Within MACE-MPA-0 (machine-learned potential), Se4 Sn1 Zr1 in Imma, no. 74 (remark: without LO-TO splitting) is found to have a maximum zone-center phonon frequency (no LO-TO splitting) of 193 cm^-1.
SnPbSi6 in R3m was studied in DFT-PBE (remark: without LO-TO splitting), where its maximum zone-center phonon frequency (no LO-TO splitting) equals 427 cm^-1.
Within MACE-MPA-0 (machine-learned potential), Cu2 Mg1 Se4 Si1 in P3̄m1, no. 164 (remark: without LO-TO splitting) is found to have a maximum zone-center phonon frequency (no LO-TO splitting) of 326 cm^-1.
Within DFT-PBE, CsCl-type CoSi in Pm-3m (remark: without LO-TO splitting) is found to have a maximum zone-center phonon frequency (no LO-TO splitting) of 276 cm^-1. In the lab, CoSi (B20 cubic, P213) shows a highest zone-centre phonon of 423.4 cm⁻¹ (single crystal, 40 K, inelastic neutron scattering).
C1 Ge3 Pb2 Si2 in Cmm2, no. 35 was studied in SevenNet-l3i5 (machine-learned potential) (remark: without LO-TO splitting), where its maximum zone-center phonon frequency (no LO-TO splitting) equals 823 cm^-1.
Se4 Si1 Sn1 in P3̄m1, no. 164 was studied in MACE-MPA-0 (machine-learned potential) (remark: without LO-TO splitting), where its maximum zone-center phonon frequency (no LO-TO splitting) equals 453 cm^-1.
Within LAK, B1 In1 N2 in P3m1, no. 156 (remark: without LO-TO splitting) is found to have a maximum zone-center phonon frequency (no LO-TO splitting) of 1155 cm^-1.
mercury(I) oxide in Pn3̄m, no. 224 was studied in RPBE (remark: without LO-TO splitting), where its maximum zone-center phonon frequency (no LO-TO splitting) equals 356 cm^-1.
PbAs2O6 in P-31m was studied in DFT-PBEsol (remark: without LO-TO splitting), where its maximum zone-center phonon frequency (no LO-TO splitting) equals 713 cm^-1.
Within PET-OMat-S (machine-learned potential), Cr3 N2 Ti1 in Imm2, no. 44 (remark: doubtful: it relaxed to a cell whose proportions differ from the given one's by over 8%; without LO-TO splitting) is found to have a maximum zone-center phonon frequency (no LO-TO splitting) of 695 cm^-1.
Within DFT-r2SCAN, O6 Sr2 Ti1 Zr1 in I4/m, no. 87 (remark: without LO-TO splitting) is found to have a maximum zone-center phonon frequency (no LO-TO splitting) of 820 cm^-1.
cubic tungsten trioxide (+3% uniaxial strain along [111], other dimensions held) was studied in DFT-PBE (remark: without LO-TO splitting), where its maximum zone-center phonon frequency (no LO-TO splitting) equals 544 cm^-1.
trigonal Te in P3121 (-0.75% biaxial strain in the (11-20) plane) was studied in DFT (LDA) (remark: without LO-TO splitting), where its maximum zone-center phonon frequency (no LO-TO splitting) equals 126 cm^-1. In experiments on unstrained Te (P3221), the highest zone-centre phonon is 141 cm⁻¹ (Raman at room temperature).
Within DFT-PBE, Cl1 Hg1 P1 Sr1 in Pmm2, no. 25 (remark: without LO-TO splitting) is found to have a maximum zone-center phonon frequency (no LO-TO splitting) of 340 cm^-1.
PbZnSeTe in Fmmm was studied in PET-OMat-S (machine-learned potential) (remark: without LO-TO splitting), where its maximum zone-center phonon frequency (no LO-TO splitting) equals 142 cm^-1.
In3 La1 Si2 in P6/mmm, no. 191 was studied in PET-OMAD-S (machine-learned potential) (remark: without LO-TO splitting), where its maximum zone-center phonon frequency (no LO-TO splitting) equals 266 cm^-1.
Within DFT-PBEsol, cesium tetrachloropalladate(II) in P4/mmm, no. 123 (remark: without LO-TO splitting) is found to have a maximum zone-center phonon frequency (no LO-TO splitting) of 328 cm^-1.
Co1 Pt1 Si2 in P4/mmm, no. 123 was studied in DFT-PBEsol (remark: without LO-TO splitting), where its maximum zone-center phonon frequency (no LO-TO splitting) equals 394 cm^-1.
Ga3 Se5 Te1 Tl3 in Cm, no. 8 was studied in PET-OMAD-S+D3(BJ) (machine-learned potential) (remark: without LO-TO splitting), where its maximum zone-center phonon frequency (no LO-TO splitting) equals 259 cm^-1.
Within PBE+D3(BJ), HP3-silicon disulfide (-1.5% biaxial strain in the (001) plane) (remark: without LO-TO splitting) is found to have a maximum zone-center phonon frequency (no LO-TO splitting) of 548 cm^-1. Experimentally, unstrained SiS2 (bulk chain structure of edge-sharing tetrahedra, Ibam) has a highest zone-centre phonon of 630 cm⁻¹ (Raman).
Within r²SCAN+D3(BJ), Al2 Cd1 O6 Sn1 in P3̄m1, no. 164 (+1.5% biaxial strain in the (0001) plane, other dimensions held) (remark: without LO-TO splitting) is found to have a maximum zone-center phonon frequency (no LO-TO splitting) of 906 cm^-1.
Within GFN1-xTB (tight binding), GeSi5 in P3m1 (at 1 GPa) (remark: without LO-TO splitting) is found to have a maximum zone-center phonon frequency (no LO-TO splitting) of 452 cm^-1.
Within GFN1-xTB (tight binding), Mo2 S8 W1 Zr1 in Pmm2, no. 25 (remark: doubtful: it relaxed to a cell whose proportions differ from the given one's by over 8%; without LO-TO splitting) is found to have a maximum zone-center phonon frequency (no LO-TO splitting) of 402 cm^-1.
Within DFT-PBEsol, Al4As3Sb in Amm2 (remark: without LO-TO splitting) is found to have a maximum zone-center phonon frequency (no LO-TO splitting) of 371 cm^-1.